- La4SbTe2 in I-42d: DFT (PBEsol) bulk modulus 64 GPa
- Ca2VWO6 in P2_1/c: r2SCAN meta-GGA bulk modulus 167 GPa
- KCuS in Pnma: r2SCAN meta-GGA bulk modulus 19 GPa
- Ni3Si in P6_3/mmc: r2SCAN meta-GGA bulk modulus 240 GPa
- DyCrO3 in Pnma: r²SCAN+U bulk modulus 211 GPa
- rutile RuO2: r2SCAN meta-GGA bulk modulus 264 GPa; vs expt.: bulk modulus 270 GPa (rutile, K' assumed 4)
- HoRu2B2 in Fddd: r2SCAN meta-GGA bulk modulus 194 GPa
- orthorhombic NaTaO3 in Pnma: r2SCAN meta-GGA bulk modulus 134 GPa
- RhSi2 in Fm-3m: r2SCAN meta-GGA bulk modulus 172 GPa
- Sc2BiP in R-3m: r2SCAN meta-GGA bulk modulus 81 GPa
- Ce3Os in Pnma: r2SCAN meta-GGA bulk modulus 34 GPa
- In2O(PO4) in P-1: r²SCAN+rVV10 bulk modulus 103 GPa
- BaTm2O4 in Cmcm: r2SCAN meta-GGA bulk modulus 133 GPa
- Ba4Nb2WO12 in R3m: r2SCAN meta-GGA bulk modulus 118 GPa
- Mg2Cd3Se5 in Cmc2_1: r2SCAN meta-GGA bulk modulus 50 GPa
- TaB in Cmcm: r2SCAN meta-GGA bulk modulus 301 GPa; vs expt.: bulk modulus 302 GPa (compression measurement)